Calculated properties

| Crystal | Space group | System | observed | Theory | Remark | Result |
|---|---|---|---|---|---|---|
| InScN2 | P3m1 | - | - | PET-MAD-S 1.6 (machine-learned potential) | without LO-TO splitting | highest Γ-point phonon frequency 555 cm-1 |
| trigonal LuLaO3 | #156 | -2% isotropic strain within the (0001) plane | unstrained LuLaO3 (perovskite, Pnma): optical gap = 5.6 eV | r²SCAN | - | theoretical band-gap energy 4.57 eV |
| MgI2 | - | sheet | - | HSE06 | - | ionisation energy 7.04 eV |
| tetragonal ScSi2TaO8 | #119 | uniaxial strain ∥ [001]: +2%, transverse dimensions constant | - | MACE-MPA-0+D3(BJ) (machine-learned potential) | - | strain energy 5.933 meV/atom; σ_uniaxial (tensile > 0) 8.715 GPa |
| tetragonal Sr2H2ClBr | #99 | under uniaxial strain of +1.6% in the [100] direction | - | PBEsol | - | c lattice constant 7.008 angstrom; ρ_calc 4.038 g/cm³; average distance from each atom to its closest neighbor 2.683 angstrom; smallest first-neighbour distance of hydrogen 2.454 angstrom; longest H–X distance (X = first-shell neighbor) 2.501 angstrom |
| monoclinic TaSbS5 | #10 | - | - | PBEsol | - | average volume per atom 23.0 Å3/atom |
| orthorhombic Ga2Sc2YN5 | #44 | - | - | PBEsol0 | - | theoretical band-gap energy 2.56 eV |
| cubic FeSb2 | #205 | - | FeSb2 (Pnnm): formation enthalpy = -0.0522 eV/atom (298 K) | rVV10 | - | ΔEf 0.22 eV atom⁻¹ |
| L10 FePt | P4/mmm | - | ordered moment = 2.8 μB (for Fe, by neutron diffraction, on a bulk sample) | PBE | - | near-Fermi-level density of states (DOS, window half-width ≈ 0.2 eV) 0.623 states/eV per atom; mean Fermi speed 5.315 10⁵ m/s; spin polarisation near the Fermi level -35.66 %; largest atomic spin magnetic moment 2.877 μB |
| Zn2SeS | P-4m2 | - | - | PBEsol | - | lowest optical-branch frequency at the BZ center (negative for an imaginary mode) 69.72 cm-1 |
| orthorhombic BiSbO4 | #65 | uniaxial strain ∥ [001]: +2.4%, transverse dimensions constant | unstrained BiSbO4 (C2/c): static permittivity = 20.1 (powder, dielectric measurement at 1 MHz) | PBE | - | static dielectric constant κ 26.7 |
| tetragonal ordered Hf0.5Zr0.5N | #123 | (001) plane strained biaxially by +1.6%, remaining dimensions unchanged | - | r²SCAN | - | lowest optical-branch frequency at the BZ center (negative for an imaginary mode) 169.0 cm-1 |
| scheelite NbLaO4 | - | - | NbLaO4 (C2/c): optical gap = 4.35 eV (from a fit that allows for excitons, at an unstated temperature, by diffuse reflectance, on a powder) | PBE | - | theoretical band-gap energy 4.08 eV |
| trigonal ordered Mg0.5Zn0.5Te | #156 | - | - | PBEsol | - | conduction-band effective mass 0.13 m0 |
| trigonal ordered AlAs0.5Sb0.5 | #156 | - | - | LDA | - | ΔEf -0.30 eV atom⁻¹ |
| tetragonal Bi2GaTl | #123 | +2% isotropic strain within the (001) plane | - | PBEsol | - | mean biaxial stress (tension positive) 1.147 GPa |
| orthorhombic ordered Sn0.5Ge0.5N | #46 | +1.5% isotropic strain within the (001) plane | - | PBEsol | - | average volume per atom 14.1 Å3/atom |
| monoclinic Ni2Pt7Tm2Ge3 | #15 | - | - | PBE | - | average volume per atom 16.2 Å3/atom |
| rhombohedral BiFeO3 | R3c | - | - | PBEsol | doubtful | conduction-band effective mass 4.48 m0 |
| tetragonal TlCsGe2Cl6 | #123 | - | - | PW91 | doubtful: it includes the strain energy of another functional's geometry | ΔEf -1.16 eV atom⁻¹ |
| LuYSc2O6 | R32 | - | - | HSE06 | - | theoretical band-gap energy 5.19 eV |
| orthorhombic CrCdLi2F7 | #46 | - | - | PBE+U | - | largest atomic spin magnetic moment 2.900 μB |
| monoclinic Hf2SnZrSi2O12 | #5 | under uniaxial strain of -1% in the [010] direction | - | PET-OMAD-S (machine-learned potential) | - | average volume per atom 20.2 Å3/atom |
| trigonal ordered Hg0.5Zn0.5S | #156 | (0001) plane strained biaxially by +1.6%, remaining dimensions unchanged | - | LDA | - | mean biaxial stress (tension positive) 2.327 GPa |